Computed values

compound	space group	case	method	remark	result	experimental value
PbGeP2	P3m1	-	PBEsol0	-	calculated band gap 1.35 eV	-
AlAs₂Ga₂N	Imm2, orthorhombic	Zn substitutional on Ga (next to 4 As), 1 in 10	PET-OMAD-S (machine-learned potential)	-	substitution energy 0.55 eV	-
K₂O₇Pb₂Si₂	P3̄, trigonal	(101̄0) surface plane, 5.0 Å film	GGA-PBE	-	mean distance to the nearest neighbour 1.882 Å; distance between the film's outermost nuclei 4.170 Å; shortest distance between two atoms 1.636 Å	-
Na₂PS₃	C2/m, monoclinic	Ba substitutional on Na (site 2 of 2), 1 in 12	r2SCAN meta-GGA	doubtful	lattice constant b 11.34 Å	-
Al₂GaInO₆	R3, rhombohedral	Cd substitutional on In, 1 in 4	PET-OMat-S+D3(BJ) (machine-learned potential)	-	substitution energy 2.28 eV	-
ClSbSn₂	R3̄m, rhombohedral	(112̄0) surface plane, 9.0 Å film	HSE06 hybrid DFT	doubtful: the step to a band edge, which was taken from another method's bands, may not hold here	ionization energy 4.36 eV	-
GaRu₃	P6₃/mmc, hexagonal	(0001) surface plane, 6.5 Å film	GGA-PBEsol	-	mean distance to the nearest neighbour 2.599 Å; distance between the film's outermost nuclei 4.764 Å; shortest distance between two atoms 2.572 Å	-
Mn2ZnAl	P4/mmm	-	GGA-PBE	-	magnetic moment 1.29 μB per atom	-
CoNiSi₈V₂	C2/m, monoclinic	-	MACE-MPA-0 (machine-learned potential)	-	shear modulus (Hill average) 59.74 GPa; Young's modulus (Hill average) 152.1 GPa; highest zone-centre vibration of the computed cell 380.3 cm⁻¹; Poisson's ratio (Hill average) 0.273; longitudinal speed of sound in a polycrystal 6.608 km/s; transverse speed of sound in a polycrystal 3.693 km/s	-
body-centered cubic sodium	-	-	PW91	-	density of states within about 0.4 eV of the Fermi level 0.469 states/eV per atom	-
As₂CCa₃V	P6̄m2, hexagonal	neutral As-on-C antisite, 28-atom cell	GGA-PBE	-	density of states within about 0.4 eV of the Fermi level 0.653 states/eV per atom; spin polarisation near the Fermi level 16.12 %; net spin moment of the cell 6.89 μB; largest spin moment on one atom 1.319 μB	-
ordered W₀.₅Mo₀.₅	Cmmm, orthorhombic	(010) surface plane, 11.1 Å film	GGA-PBEsol	-	work function 4.71 eV	-
HfZrNbN3	P3m1	(11-20) surface, 6.4 Å film	r2SCAN meta-GGA	doubtful: it includes the strain energy of another functional's geometry	surface energy 2.66 J/m²	-
NiPS₃ (nickel phosphorus trisulfide)	C2/m, monoclinic	-	DFT-LDA	not the ground state	density of states within about 0.2 eV of the Fermi level 0.623 states/eV per atom; largest spin moment on one atom 0.001 μB	ordered moment = 1.05 μB (monoclinic layered honeycomb, for Ni, quoted from earlier experiment)
Al₃As₂Sb	Imm2, orthorhombic	(100) surface plane, 6.2 Å film	HSE06 hybrid DFT	-	electron affinity 4.94 eV	-
antifluorite lithium selenide	-	(110) surface plane, 12.8 Å film	GGA-PBE	-	electron affinity 2.10 eV	-
Mo₂NbS₈W	P6̄m2, hexagonal	-	r2SCAN meta-GGA	doubtful: it includes the strain energy of another functional's geometry	formation energy -1.01 eV per atom	-
Al₂AsIn₃Sb₄	R3m, rhombohedral	(112̄0) surface plane, 8.9 Å film	GGA-PBEsol	-	surface energy 0.44 J/m²	-
CSi₃	P4̄m2, tetragonal	-	GGA-PBEsol	-	density of states within about 0.4 eV of the Fermi level 0.153 states/eV per atom	-
NbSe₂ (niobium diselenide)	P6₃/mmc, hexagonal	free-standing 2D crystal, 3 layers	vdW-DF-cx	-	density of states within about 0.2 eV of the Fermi level 0.898 states/eV per atom	-
CoFeNiPt	Pm, monoclinic	-	GGA-PBEsol	-	volume 11.9 Å³ per atom	-
Hf₉In₁₀Ta₃	C2/m, monoclinic	-	GGA-PBE	-	density of states within about 0.4 eV of the Fermi level 0.853 states/eV per atom; energy of mixing from Ta6In5 and Hf6In5 in the P63/mmc structure -16.14 meV/atom	-
Cd₈S₄Se₃Te	Pm, monoclinic	neutral S-on-Se antisite (site 3 of 3), 32-atom cell, from the pure elements	r2SCAN meta-GGA	doubtful: it includes the strain energy of another functional's geometry	formation energy -0.02 eV	-
HfRu₂Sc	P4/mmm, tetragonal	(110) surface plane, 9.1 Å film	GGA-PBEsol	doubtful: it includes the strain energy of another functional's geometry	surface energy 2.48 J/m²	-
Ba₃CdF₈	Pm, monoclinic	K substitutional on Ba (site 1 of 3), 1 in 6	SevenNet-l3i5 (machine-learned potential)	-	substitution energy 5.17 eV	-
ordered Sn₀.₅Si₀.₅O₂	C2, monoclinic	-	DFT-LDA	doubtful: it includes the strain energy of another functional's geometry	formation energy -2.25 eV per atom	-
rhombohedral AlLaO3	R-3c	-	GGA-PBEsol	-	lattice constant a 5.360 Å; lattice constant c 13.06 Å	a = 3.78 Å (perovskite)
Ga₂InO₆Sc	P3̄m1, trigonal	(101̄0) surface plane, 8.6 Å film	GGA-PBEsol	-	electron affinity 4.50 eV	-
As₂K₄Zn	R3̄m, rhombohedral	(112̄0) surface plane, 14.2 Å film	PBE0@PBE	-	calculated smallest direct gap 1.649 eV	-
SnGe	P63mc	(10-10) surface, 11.1 Å film, hydrogen-capped	r2SCAN meta-GGA	-	electron affinity 3.63 eV	-
rhombohedral boron nitride	-	free-standing 2D crystal, 1 layer	HSE06@PBE	-	ionization energy 6.62 eV	-
MoS₄Sn	P6̄m2, hexagonal	Bi substitutional on Sn, 1 in 4	PBE+D3(BJ)	-	substitution energy 1.40 eV	-